beta′-ZnCu was studied in r2SCANh, where its B0 equals 132 GPa. As measured, ZnCu (Pm-3m) has a bulk modulus of 116.1 GPa (298 K, adiabatic, from single-crystal elastic constants, ultrasonic).
Cu3YBa2O7 [Pmmm] was studied in r2SCAN+rVV10, where its local spin moment on Cu equals 0.40 μB.
Within DD-r2SCANH with spin-orbit coupling, InTlP2Se6 [P-1] (structure relaxed with r2SCAN+rVV10) is found to have a computed electronic band gap of 2.41 eV.
V6BaO11 [P63/mmc] was studied in PBE+D3, where its formation energy equals -2.45 eV atom⁻¹.
Within RPBE, FeBaF4 [Cmc21] (remark: of the electrons alone, at long wavelengths) is found to have an optical refractive index of 1.61 and a birefringence of 0.0756.
Within r2SCAN+D3, rock-salt SnTe [Fm-3m] is found to have a modulus of elasticity in shear (isotropic) of 31.9 GPa, a polycrystalline Young's modulus E of 77.8 GPa, an isotropic Poisson's ratio of 0.219, an elastic stiffness constant C11 of 136 GPa, an elastic stiffness constant C12 of 1.2 GPa and an elastic stiffness constant C13 of 1.2 GPa. Experiment gives it a shear modulus of 19.7 GPa (ultrasonic pulse echo), a Young's modulus of 51.2 GPa (ultrasonic pulse echo), a Poisson's ratio of 0.267 (isotropic average of measured elastic constants), a C11 of 112.5 GPa (298 K) and a C12 of 7.5 GPa (298 K).
SrGeO3 [Pm-3m] was studied in LDA (remark: of the electrons alone, at long wavelengths), where its optical refractive index equals 2.16 and its birefringence equals 0.000.
HfAu2 [I4/mmm] was studied in MS2, where its mean atomic volume equals 17.8 Å3/atom.